Simulation summary

We ran MACE-MPA-0 (machine-learned potential) on Al3PAs2 (Immm) and found that its volume is 18 A^3/atom. We ran r2SCAN meta-GGA on ordered Sn0.25Ge0.75S (R-3m) and found that its E_f is -0.2 eV/atom. When VCuCd2 (P4/mmm) is calculated with PBEsol+SOC (remark: not the ground state), the density of states within about 0.2 eV of the Fermi energy is 0.818 states/eV per atom, the maximum atom-resolved spin moment is 1.752 μ_B and the max. abs. orbital moment on a single atom is 0.035 μ_B. When Pb2SnSTe2 (C2/m) (C2/m configuration) is calculated with HSE06 hybrid DFT, the energy relative to the Imm2 ordering is -0.034 meV atom⁻¹. We ran WC on LaGaAsBi (C2221) (remark: doubtful) and found that its density of states within about 0.2 eV of the Fermi energy is 0.057 states/eV per atom. When Ag6Ge2O7 (P21) ([001] axis strained uniaxially by +2%) is calculated with HSE06 hybrid DFT, the longest Ge bond length in the first coordination shell is 1.796 Å and the mean transverse strain ε_trans is -0.743 %. When TaLiTe2 (P63/mmc) is calculated with r2SCAN meta-GGA, the lowest optical-branch frequency at the BZ center (negative for an imaginary mode) is 30.87 1/cm. We ran r2SCAN meta-GGA on Sn3AgAu4Sr2 (P-4m2) (biaxial ε∥ = +2%, (001) plane) and found that its lattice strain Δd/d0 of the (001) planes is -2.311 %. When ordered AlP0.5As0.5 (R3m) ((10-10) plane strained biaxially by -2.4%, remaining dimensions unchanged) is calculated with HSE06 hybrid DFT, the mean nearest-neighbour distance is 2.335 Å, the shortest Al–X distance (X in the first shell) is 2.323 Å and the longest Al bond length in the first coordination shell is 2.416 Å. When Al3CoRh2Hf3 (P-62m) is calculated with SCAN, the density of states within about 0.2 eV of the Fermi energy is 0.639 states/eV per atom. We ran DFT (PBEsol) on chalcopyrite CdGeAs2 (I-42d) (-0.75% biaxial strain in the (110) plane) and found that its strain energy per atom is 1.069 meV atom⁻¹ and its mean biaxial stress (tension positive) is -0.863 GPa. When PdCo4Fe3 (Pm) is calculated with DFT (PBEsol), the E_f is 0.1 eV/atom. When A15 Nb3Si (Pm-3n) (biaxial ε∥ = -1.2%, (111) plane) is calculated with r2SCAN meta-GGA, the volume is 16 A^3/atom. Measurements on unstrained Nb3Si (Pm-3m) find a volume of 18.79 Å³/atom (diffraction). We ran DFT (PBEsol) on Zn3Li4 (R-3m) (C2/m before relaxation) and found that its E_f is -0.2 eV/atom. When C10H6S2 (P-1) is calculated with HSE06+D3, the calculated energy gap is 3.3 eV. We ran r2SCAN+SOC on BiTaTi2Zr4 (Amm2) and found that its E_f is 0.0 eV/atom.